DFT results

Si$_2$O$_3$NH (P2$_1$, No. 4); r2SCAN+rVV10; cell volume per atom 11.5 Å³/atom
Mn$_2$CoSi (P4/nmm, No. 129), (1 1 2) slab; DFT (r2SCAN); E$_{surf}$ 1.76 J m⁻²
CuAl$_2$PN$_4$ (Pmn2$_1$, No. 31); hybrid DFT (HSE06); calculated energy band gap 3.90 eV
OsSb$_2$O$_7$ (Pc, No. 7); r2SCAN+rVV10; largest site-resolved magnetic moment 0.44 μ_B; J$_s$ 0.00 T; magnitude of the spin polarisation P at the Fermi energy 0.00 %; energy of the lowest non-ferromagnetic order relative to the ferromagnetic state -13 meV per magnetic atom
GaZrO$_4$ (P-1, No. 2); DFT (r2SCAN); largest site-resolved magnetic moment 0.56 μ_B; J$_s$ 0.00 T; energy of the lowest non-ferromagnetic order relative to the ferromagnetic state -10 meV per magnetic atom
IrAsS$_3$ (Pnma, No. 62); DFT (r2SCAN); formation energy from the elements -0.42 eV per atom
Ba$_2$Sc$_2$Se$_5$ (C2/c, No. 15); DFT (r2SCAN); formation energy from the elements -2.12 eV per atom
Ru2OBr2Cl4 (C2/m), (100) surface; r2SCAN+rVV10; E$_{surf}$ 0.15 J m⁻²
Na$_3$LaOs$_2$Si$_2$O$_{12}$ (Pn-3, No. 201); hybrid DFT (HSE06); density 6.88 g/cm^3; formation energy with respect to competing phases 148 meV atom⁻¹
orthorhombic AlBeO6SiV (Pna21); r2SCAN+U; compression modulus 243 GPa
LiPbNdIrO6 (Pc); DFT (r2SCAN); cell volume per atom 12.3 Å³/atom
cubic perovskite BaBiO$_3$; DFT (r2SCAN) (remark: the crystal is unstable); energy required to liberate one O$_2$ molecule 1.71 eV per molecule
InGeSb (P3, No. 143); r2SCAN+rVV10 (remark: the magnetic order is undecided); largest site-resolved magnetic moment 0.17 μ_B; J$_s$ 0.00 T; magnitude of the spin polarisation P at the Fermi energy 18 %
MgS (I4cm, No. 108); DFT (r2SCAN); density 1.84 g/cm^3; cohesive energy 3.91 eV per atom [measured: MgS (Fm-3m): density 2.68 g/cm³ (pycnometry), cohesive energy 4.01 eV per atom (298 K)]
ZrSnS$_4$ (P3m1, No. 156); r2SCAN+rVV10; density 4.05 g/cm^3; formation energy with respect to competing phases 2 meV atom⁻¹; cohesive energy 4.78 eV per atom
Sr$_2$NiO$_4$ (I4/mmm, No. 139); DFT (r2SCAN); formation energy from the elements -2.19 eV per atom
Mn$_2$NiZn (Fm-3m, No. 225), (1 1 0) slab; DFT (r2SCAN); work function 4.45 eV
Cu$_4$WO$_5$ (C2, No. 5); DFT (r2SCAN); magnetic moment per atom 0.00 μB per atom
Ni$_3$Fe$_3$O$_8$ (R-3m, No. 166), transition: Curie; r2SCAN linear response; mean-field T$_C$ from linear-response exchange parameters 1080 K; paramagnetic Curie temperature θ$_p$ from linear-response theory -1006 K; energy width of the spin-wave dispersion from a linear-response (LR) calculation 202 meV
MoNi$_2$Si$_2$ (Ibam, No. 72); DFT (r2SCAN); calculated energy band gap 0.00 eV
6H-SiC (P63mc); DFT (r2SCAN); formation energy from the elements -0.30 eV per atom [measured: formation enthalpy -65.2 kJ/mol, or -0.338 eV/atom (6H, 298 K)]
K$_4$FeTe$_3$ (C2/m, No. 12); DFT (r2SCAN); magnetic moment per atom 0.00 μB per atom
Rb$_3$Cu$_2$O$_5$ (Cmcm, No. 63), (0 1 0) slab; r2SCAN+U; ionization potential 4.18 eV
β-TeO$_2$; HSE06+D3; cell volume per atom 15.0 Å³/atom [measured: volume 15.36 Å³/atom (diffraction)]